When As1 B3 In3 P5 (P3m1) is calculated with DFT (PBE), the cell volume per atom is 18.9 Å³ per atom.

We ran DFT (LDA) on lanthanum bismuth oxide (LaBiO$_{3}$) (R3c) (-1% uniaxial strain parallel to [0001]) and found that its cell volume per atom is 16.3 Å³ per atom.

We ran DFT (PBEsol) on CaTa$_{2}$Pb$_{2}$ intermetallic (P4/nmm) and found that its cell volume per atom is 24.5 Å³ per atom.

In the lab, unstrained BaTiO3 (Pm-3m) shows a volume of 12.87 Å³/atom (diffraction). We ran DFT (PBE) on cubic BaTiO$_{3}$ (Pm$\bar{3}$m) (+1% uniaxial strain parallel to [111]) and found that its cell volume per atom is 13.2 Å³ per atom.

As measured, unstrained AlPO4 (P3221) has a volume of 12.88 Å³/atom (298 K, diffraction). When alpha-AlPO$_{4}$ (-1.5% uniaxial strain parallel to [11$\bar{2}$0]) is calculated with DFT (PBEsol), the cell volume per atom is 13.1 Å³ per atom.

When ordered W$_{0.5}$Mo$_{0.5}$Te$_{2}$ (P$\bar{6}$m2) is calculated with rev-vdW-DF2, the cell volume per atom is 25.4 Å³ per atom.

As measured, F1 Lu1 S1 (R-3m) has a volume of 18.72 Å³/atom (diffraction). When F1 Lu1 S1 (R$\bar{3}$m) is calculated with SevenNet-l3i5 (machine-learned potential), the cell volume per atom is 18.4 Å³ per atom.

When Ca2ZrTiO6 (P4/mmm) (at 3 GPa) is calculated with SevenNet-l3i5 (machine-learned potential), the cell volume per atom is 12.9 Å³ per atom.

We ran DFT (PBEsol) on C1 Ge1 Sn1 (P3m1) and found that its cell volume per atom is 20.3 Å³ per atom.

In experiments on unstrained Cu2P2O7 (C2/m), the volume is 10.91 Å³/atom (diffraction). When β-Cu$_{2}$P$_{2}$O$_{7}$ (C2/m) ((100) plane strained biaxially by +1%) is calculated with CHGNet 0.3.0 (machine-learned potential) (remark: not the ground state), the cell volume per atom is 11.8 Å³ per atom.

We ran SevenNet-0 (machine-learned potential) on magnesium hafnium oxide (MgHf$_{2}$O$_{5}$) (Cmcm) (-0.8% uniaxial strain parallel to [010]) and found that its cell volume per atom is 13.5 Å³ per atom.

When CuIn (R-3m) is calculated with DFT (PBEsol), the cell volume per atom is 17.5 Å³ per atom.

We ran DFT (PBE) on NaCl-type ScBi and found that its cell volume per atom is 27.3 Å³ per atom.

Measurements on FePO4 (P3121) find a volume of 13.62 Å³/atom (173 K, diffraction). We ran DFT (PBE) on α-FePO$_{4}$ (remark: not the ground state) and found that its cell volume per atom is 15.0 Å³ per atom.

We ran rev-vdW-DF2 on ordered MoTe$_{0.5}$Se$_{0.5}$ (P3m1) and found that its cell volume per atom is 19.5 Å³ per atom.

We ran RPBE on MgZnTe2 (P3m1) (+4.5% biaxial strain in the (11-20) plane) and found that its cell volume per atom is 35.1 Å³ per atom.